{"compound": "CdMg2O3", "space_group": "P-3m1, No. 164", "method": "DFT (LDA)", "volume per atom [Å3/atom]": 10.3}
{"compound": "Ba3P2Sb2SrZn2", "space_group": "Pm, No. 6", "method": "DFT-r2SCAN", "volume per atom [Å3/atom]": 33.3}
{"compound": "tetragonal O4PbW", "system": "started as C2/c", "method": "PET-MAD-S 1.6 (machine-learned potential)", "volume per atom [Å3/atom]": 15.0, "lab value": "volume = 15.04 Å³/atom (290 K, diffraction)"}
{"compound": "WAlO4", "space_group": "C2/m", "system": "-1% biaxial strain in the (010) plane", "method": "DFT-r2SCAN", "volume per atom [Å3/atom]": 9.8, "lab value": "unstrained WAlO4 (C2/m): volume = 9.78 Å³/atom (diffraction)"}
{"compound": "RuTa5", "space_group": "Cmmm, No. 65", "method": "DFT-HSE06", "volume per atom [Å3/atom]": 17.1}
{"compound": "α-Zr", "method": "BLYP", "volume per atom [Å3/atom]": 24.2, "lab value": "volume = 23.28 Å³/atom (diffraction)"}
{"compound": "Al2Cu2SeTe3", "space_group": "C2, No. 5", "method": "DFT-PBEsol", "volume per atom [Å3/atom]": 25.3}
{"compound": "ordered Si0.5Ge0.5", "space_group": "P-6m2, No. 187", "system": "+0.5% biaxial strain in the (0001) plane", "method": "DFT-PBEsol", "volume per atom [Å3/atom]": 21.4}
{"compound": "BaCd2O4Tl2", "space_group": "C2/m, No. 12", "method": "MS1", "volume per atom [Å3/atom]": 20.8}
{"compound": "ordered Zr0.75Ti0.25Se2", "space_group": "R-3m, No. 166", "method": "rVV10", "volume per atom [Å3/atom]": 25.9}
{"compound": "AuNi4", "space_group": "C2/m, No. 12", "method": "SevenNet-0 (machine-learned potential)", "volume per atom [Å3/atom]": 12.6}
{"compound": "BeAg2GeSe4", "space_group": "I-4", "method": "AM05", "volume per atom [Å3/atom]": 22.6}